With r2SCAN+D3(BJ), we obtain for H12CuSnN2O6 [P-1] (-3% biaxial strain in the (100) plane) a total magnetic moment per atom of 0.05 μB per atom. Calculations on Mn3IrAl3Sn [P-6m2] (-0.8% biaxial strain in the (0001) plane) with PBE yield a total magnetic moment per atom of 0.69 μB per atom. Calculations on IrCoAl2 [P4/mmm] with PBE yield a total magnetic moment per atom of 0.07 μB per atom. Calculations on PtPdNi₂ [I4/mmm] with PBE yield a total magnetic moment per atom of 0.54 μB per atom. Calculations on ordered EuCd₀.₅Zn₀.₅ [P4/mmm] (at p = 2 GPa) with LDA (VWN) yield a total magnetic moment per atom of 3.49 μB per atom. Calculations on CrTaC2 [R-3m] (spins ferromagnetic) with PBE yield a total magnetic moment per atom of 0.45 μB per atom. Calculations on Ru₃Co₄Ni [Amm2] (at the lattice parameters of Fe₃Co₄Ni) with rSCAN yield a total magnetic moment per atom of 0.87 μB per atom. Calculations on CrNiAs [P-62m] (+2.25% shear deformation between [11-20] and [1-100]) with r²SCAN yield a total magnetic moment per atom of 1.04 μB per atom. Measurements on CrNiAs (P-62m) find a net moment of 0.37 μB/atom (at 4.2 K, from magnetisation, by an Arrott plot, on a polycrystal). With HSEsol, we obtain for rutile MoO2 [P42/mnm] a total magnetic moment per atom of 0.67 μB per atom. Calculations on Ba₃VRh₂O₉ [P6₃/mmc] with r²SCAN yield a total magnetic moment per atom of 0.07 μB per atom. Calculations on Hf2VSnSe8 [P-3m1] with PBE+D3(BJ) yield a total magnetic moment per atom of 0.09 μB per atom. With r²SCAN, we obtain for Mn3SO6 [R3] a total magnetic moment per atom of 0.50 μB per atom. With PBE, we obtain for FeCo₂ [P-3m1] a total magnetic moment per atom of 1.91 μB per atom. Calculations on Cr3SiO8 [Pmmm] with r²SCAN yield a total magnetic moment per atom of 0.50 μB per atom. Calculations on LaFeO₃ [Pm-3m] with PBE yield a total magnetic moment per atom of 0.60 μB per atom. As measured, LaFeO3 (orthorhombic perovskite, Pnma) has a saturation moment per atom of 0.0088 μB (single crystal, in a saturating field, weak ferromagnetic moment of canted antiferromagnet). Calculations on MgCu₃O₄ [P-43m] (at p = 8 GPa) with PBEsol yield a total magnetic moment per atom of 0.00 μB per atom. With r²SCAN, we obtain for Ca₂CoReO₆ [P2₁/c] a total magnetic moment per atom of 0.20 μB per atom. With PBEsol, we obtain for Fe₃Pt₂Co₃ [P-4m2] (-0.5% (001) biaxial strain) a total magnetic moment per atom of 1.74 μB per atom. With PBE, we obtain for Ba2MnReSb4 [I-4m2] (+0.75% uniaxial strain along [110]) a total magnetic moment per atom of 0.33 μB per atom. With r²SCAN, we obtain for RuMnS₄ [Cmmm] (remark: not the ground state) a total magnetic moment per atom of 0.43 μB per atom. With PBEsol, we obtain for L12 CrPt3 [Pm-3m] a total magnetic moment per atom of 0.66 μB per atom. When CrPt3 (Pm-3m) is measured, the saturation moment per atom is 0.63 μB (spontaneous magnetization). With revPBE, we obtain for Mn₆PbGeC₂ [P4/mmm] a total magnetic moment per atom of 0.88 μB per atom. Calculations on CrGa₄ [C2/m] (+2% (001) biaxial strain) with LDA yield a total magnetic moment per atom of 0.00 μB per atom. With PBEsol, we obtain for perovskite TiFeO₃ (+1% (100) biaxial strain) (remark: not the ground state) a total magnetic moment per atom of 0.80 μB per atom.